Calculated properties

compound & space group & method & μ_spin(Gd) [μ_B] & lab value \\
\hline
GdB6 (gadolinium hexaboride) & Pm-3m, cubic & vdW-DF-cx & 6.78 & ordered moment 6.9 μB (for Gd, neutron diffraction) \\